MnLaSbO6 (space group P312, No. 149) / mBEEF / calculated band gap 2.54 eV
Ti5Co6Ir (space group Cmmm, No. 65), on the lattice of IrCo6Ni5 / HSE12 / calculated band gap 0.00 eV
Fe2ReSi (space group Fm-3m, No. 225) / PBEsol+DMFT / calculated band gap 0.00 eV
AuAgIr8 (space group P2/m, No. 10) / HSE03 / calculated band gap 0.00 eV
orthorhombic AgCNS (space group Pnnm), +3% biaxial strain in the (001) plane / HSE06 / calculated band gap 3.49 eV; vs lab value: AgCNS (C2/c): band gap 3.4 eV (powder, nanostructure, diffuse reflectance)
InAl3SbAs3 (space group P3m1), -1% biaxial strain in the (0001) plane / AM05 / calculated band gap 0.57 eV
C7H6ClNO4S (space group P-1, No. 2) / HSE06+D3(BJ) / calculated band gap 3.69 eV
hexagonal tungsten carbide, -3% uniaxial strain along [11-20] / LAK / calculated band gap 0.00 eV; vs lab value: unstrained WC (P-6m2): band gap 0 eV (a metal, no gap)